Calculated properties

1. GaB5P6 [P31m]: PBEsol mean electron mass 0.30 m_e
2. 3R-molybdenum disulphide, uniaxially strained by +2.4% along [11-20]: LDA hole mass (harmonic mean over directions) 0.627 m_e, energy relative to the unstrained cell 6.519 meV/atom, uniaxial stress, positive in tension 5.042 GPa; vs lab value: unstrained MoS2 (2H, P63/mmc): hole mass = 0.8 m_e (in the basal plane, 20 K, ARPES)
3. Sc2GaN3 [#164]: PBEsol0 calculated smallest direct gap 3.852 eV
4. AuCu2Sn3 [Cm], +1.5% biaxial strain in the (001) plane, other dimensions held: MACE-MPA-0 (machine-learned potential) energy relative to the unstrained cell 4.243 meV/atom, mean in-plane stress, positive in tension 2.063 GPa
5. ordered In1.5Al0.5O3 [#146], [1-100] axis strained by +1.5%, remaining dimensions unchanged: SevenNet-0 (machine-learned potential) energy relative to the unstrained cell 2.282 meV/atom, uniaxial stress, positive in tension 4.003 GPa
6. 3C-SiC [F-43m]: r2SCAN+D3(BJ) energy of formation -0.38 eV/atom; vs lab value: formation enthalpy = -65.3 kJ/mol (β, cubic, 298 K)
7. LaAg2 [#191]: CHGNet 0.3.0 (machine-learned potential) lowest optical phonon at the zone centre (negative if imaginary) 37.36 cm⁻¹
8. Pb4SSe2Te [#25], under biaxial strain of -1.5% in the (001) plane: HSEsol calculated smallest direct gap 0.569 eV